monoclinic silver carbonate, shear strain of +1.5% between the [001] and [010] directions by HISS => computed band-gap energy 2.89 eV; vs experiment: unstrained Ag2CO3 (monoclinic, P21/m): band gap 2.36 eV (powder, UV-vis diffuse reflectance)
MnNi₂Al₃ in #123 by r2SCAN => electronic DOS in a window of about ±0.2 eV centered on the Fermi energy 0.427 states/eV per atom, spin polarization near the Fermi level 2.90 %, maximum spin magnetic moment on a single atom 3.144 μ_B
Rb₂MnGeS₄ in #121 by PBEsol => shear sound speed (polycrystalline) 1.991 km s⁻¹, θD from elastic constants 226.6 K
LuScSe₂ in #123 by PBEsol => directionally averaged resistivity–mean free path product 9.566 10⁻¹⁶ Ω m², (ρλ)_ab 9.565 10⁻¹⁶ Ω m², ρλ along the c-axis 9.570 10⁻¹⁶ Ω m², νH 0.318, longitudinal wave velocity of the polycrystalline aggregate 4.324 km s⁻¹, shear sound speed (polycrystalline) 2.234 km s⁻¹
magnesium boron nitride in #123, -1% [001] uniaxial strain by r2SCAN (remark: without LO-TO splitting) => ω_max(Γ) 1787 cm^-1
LaRu in P63/mmc by r2SCAN => phonon contribution to the basal-plane electrical resistivity at room temperature 55.59 μΩ cm, phonon-limited resistivity along the c axis at room temperature 5.445 μΩ cm, electron-phonon coupling constant λ 0.500, electron mean free path (EMFP) at room temperature 9.775 nm
Au₂CdSiSe₃Te in #8 by PBEsol => E_f -0.16 eV/atom
SrCuGa₃ in #107 by MACE-MPA-0 (machine-learned potential) (remark: without LO-TO splitting) => ω_max(Γ) 178 cm^-1
ordered In₀.₈Ga₀.₂P in #82, -1.5% [100] uniaxial strain by PBEsol => E_strained − E_unstrained 1.212 meV per atom, axial stress under uniaxial loading (tensile positive) -1.054 GPa
YScC in #10, +2.4% [010] uniaxial strain, lateral dimensions fixed by PBEsol => electronic DOS in a window of about ±0.2 eV centered on the Fermi energy 0.949 states/eV per atom, E_strained − E_unstrained 5.875 meV per atom, axial stress under uniaxial loading (tensile positive) 3.713 GPa
MgTa2C in P63/mmc by r2SCAN => electronic DOS in a window of about ±0.2 eV centered on the Fermi energy 0.319 states/eV per atom
Co₃Ag₂Ru₃ in #156 by HSE06 (remark: not the ground state) => computed band-gap energy 0.00 eV
CaSrMgMoO6 in F-43m by r2SCAN => volume per atom 12.0 Å^3/atom
Fe₂CoIr₆ in #162 by r2SCAN => electronic DOS in a window of about ±0.2 eV centered on the Fermi energy 0.772 states/eV per atom, spin polarization near the Fermi level -2.01 %, maximum spin magnetic moment on a single atom 3.123 μ_B
YIn₂Ga₂N₅ in #44, using the ScIn₂Ga₂N₅ cell parameters by PBEsol => computed band-gap energy 0.59 eV
Ge₃S₂SeTe₃ in #146, using the Hf₃S₂SeTe₃ cell parameters by HSE06 => computed band-gap energy 0.00 eV